{"formula": "TiVMo2N4", "sg": "No. 156", "xc": "PBEsol", "atomic volume [Å3/atom]": 9}
{"formula": "MgCd3Zn2Te3Se3", "sg": "No. 8", "xc": "PBEsol", "atomic volume [Å3/atom]": 29}
{"formula": "RhAg2F8", "sg": "No. 12", "xc": "SevenNet-0 (machine-learned potential)", "atomic volume [Å3/atom]": 15}
{"formula": "ordered Ba0.5Ca0.5Pb2", "sg": "No. 62", "xc": "HSE06", "atomic volume [Å3/atom]": 34}
{"formula": "HfSc3Zn2Al6", "sg": "R3m", "xc": "PBEsol", "atomic volume [Å3/atom]": 17}
{"formula": "Cu3AuIn5Sn3", "sg": "No. 8", "xc": "MACE-MPA-0 (machine-learned potential)", "atomic volume [Å3/atom]": 23}
{"formula": "Ti5Ru3", "sg": "No. 123", "xc": "PBEsol", "atomic volume [Å3/atom]": 15}
{"formula": "FeCoZn", "sg": "I4mm", "xc": "PBEsol", "atomic volume [Å3/atom]": 11}
{"formula": "Cs2YbCl4", "sg": "I4/mmm", "xc": "LAK", "atomic volume [Å3/atom]": 35}
{"formula": "SnGeSi7C3", "sg": "Cm", "xc": "r2SCAN", "atomic volume [Å3/atom]": 16}
{"formula": "Bi2VSbO8", "sg": "No. 82", "xc": "PBEsol+U", "atomic volume [Å3/atom]": 13}
{"formula": "SiGe3C4", "sg": "Amm2", "xc": "PET-OMat-S (machine-learned potential)", "atomic volume [Å3/atom]": 12}
{"formula": "2H-LiNbS2", "sg": "P63/mmc", "xc": "MACE-MPA-0+D3(BJ) (machine-learned potential)", "atomic volume [Å3/atom]": 15, "measured": "volume = 15.49 Å³/atom (diffraction)"}
{"formula": "Zr5Ti4Ir4", "sg": "No. 87", "xc": "PET-OMat-S (machine-learned potential)", "atomic volume [Å3/atom]": 19}
{"formula": "LiCu4Zn4", "sg": "No. 139", "xc": "HSE06", "atomic volume [Å3/atom]": 13}
{"formula": "ordered LiHf0.5Ti0.5RhPb", "sg": "No. 115", "xc": "PBEsol+SOC", "atomic volume [Å3/atom]": 16}
{"formula": "Ca2GaGeAs", "sg": "P21/m", "xc": "r2SCAN", "atomic volume [Å3/atom]": 26}
{"formula": "Ta2Nb3Ge", "sg": "No. 65", "xc": "PET-OMat-S (machine-learned potential)", "atomic volume [Å3/atom]": 18}
{"formula": "HfV2MoO6", "sg": "No. 146", "xc": "r2SCAN", "atomic volume [Å3/atom]": 11}
{"formula": "FePtCu", "sg": "Imm2", "xc": "EAM (force field)", "atomic volume [Å3/atom]": 12}
{"formula": "Cs2ThBr6", "sg": "Fm-3m", "xc": "BEEF-vdW", "atomic volume [Å3/atom]": 44}
{"formula": "TiCu4", "sg": "Pnma", "xc": "r2SCAN+rVV10", "atomic volume [Å3/atom]": 12}
{"formula": "A15 Mo3Ir", "xc": "r2SCAN", "atomic volume [Å3/atom]": 15}
{"formula": "CdBi2S4", "sg": "C2/m", "xc": "r2SCAN", "atomic volume [Å3/atom]": 25}
{"formula": "SrGe2O5", "sg": "No. 2", "xc": "MACE-MPA-0 (machine-learned potential)", "atomic volume [Å3/atom]": 13}
{"formula": "NaCu3ZrSe2S2", "sg": "No. 35", "xc": "HSE06", "atomic volume [Å3/atom]": 23}
{"formula": "CrN (chromium(III) nitride)", "sg": "No. 87", "xc": "SevenNet-l3i5 (machine-learned potential)", "atomic volume [Å3/atom]": 12, "measured": "CrN (Fm-3m): volume = 8.92 Å³/atom (diffraction)"}
{"formula": "Mn2Fe4Co", "sg": "No. 160", "xc": "PET-OMat-S (machine-learned potential)", "atomic volume [Å3/atom]": 11}
{"formula": "Au4Ag2CdSn2", "sg": "No. 8", "xc": "HSE06", "atomic volume [Å3/atom]": 20}
{"formula": "YPd6Sb", "sg": "No. 123", "xc": "r2SCAN", "atomic volume [Å3/atom]": 17}
{"formula": "Pb7S5Se2", "sg": "No. 2", "xc": "PBEsol", "remark": "doubtful: it relaxed to a cell whose proportions differ from the given one's by over 8%", "atomic volume [Å3/atom]": 26}
{"formula": "TiCu5Au4", "sg": "No. 12", "xc": "MACE-MPA-0 (machine-learned potential)", "atomic volume [Å3/atom]": 15}